First-principles data

Ti2SrSnO6 (space group Amm2) / DFT-PBE / density 4.770 g/cm³ / mean distance to the nearest neighbour 1.976 Å / lattice constant a 3.796 Å / lattice constant b 7.594 Å / lattice constant c 9.614 Å / mean distance from the Sn site to its 12 nearest neighbours 2.915 Å
sodium hydride (space group Fm-3m) / DFT (LDA) (remark: without LO-TO splitting) / highest zone-center phonon frequency 559 cm-1; vs experiment: highest zone-centre phonon = 500.3 cm⁻¹ (powder, zone-centre TO phonon)
MgIr2O4 (space group Fd-3m), +1% biaxial strain in the (001) plane / DFT-PBEsol (remark: doubtful) / mean electron effective mass 0.52 m_e
ZnHg3Te4 (space group P-43m) / DFT-r2SCAN (remark: doubtful: the gap is so narrow that the bands may be crossed or inverted) / calculated smallest direct gap 0.114 eV
Ca6BiPbN2 (space group Fm-3m) / DFT (LDA) / Poisson's ratio (Hill average) 0.190 / longitudinal speed of sound in a polycrystal 4.872 km/s / transverse speed of sound in a polycrystal 3.014 km/s / elastic Debye temperature 352.2 K
H2YGaO4 (space group Pm), -3% biaxial strain in the (001) plane, other dimensions held / DFT-PBE / mean distance to the nearest neighbour 1.411 Å / shortest distance from H to its first shell of neighbours 1.031 Å / longest distance from H to its first shell of neighbours 1.038 Å
WSSe (space group P-3m1), +1.2% biaxial strain in the (0001) plane / PET-OMat-S+D3(BJ) (machine-learned potential) / volume 19 Å³/atom
ordered Zr0.5Ti4.5Ge3 (space group Amm2), external pressure of 9 GPa / DFT-PBEsol / volume 15 Å³/atom
Sc2GaAlN4 (space group Imm2) / PBE0 / calculated band gap 2.6 eV
ordered Si0.5Ge0.5 (space group P3m1), uniaxial [11-20] strain of +2.4% / PBE0 / calculated smallest direct gap 1.554 eV
zinc-blende niobium mononitride / DFT (LDA) / density 6.953 g/cm³ / mean distance to the nearest neighbour 2.024 Å / lattice constant a 4.674 Å / shortest distance from Nb to another atom 2.024 Å; vs experiment: NbN (phase not stated): density = 8470 kg/m³
lanthanum lutetium oxide (space group P3m1) / revPBE (remark: doubtful) / mean electron effective mass 1.29 m_e
hcp Co (space group P63/mmc) / DFT-PBEsol / volume 10 Å³/atom; vs experiment: volume = 11.08 Å³/atom (diffraction)
NiCoRuSi6 (space group P3m1), +0.75% shear deformation between [11-20] and [0001] / SevenNet-l3i5 (machine-learned potential) / energy relative to the unstrained cell 0.082 meV/atom / shear stress 0.255 GPa
ordered AlP0.25As0.75 (space group Amm2) / B3LYP / calculated smallest direct gap 2.752 eV
Nb2TiN3 (space group P-3m1) / PET-OMat-S (machine-learned potential) (remark: without LO-TO splitting) / highest zone-center phonon frequency 544 cm-1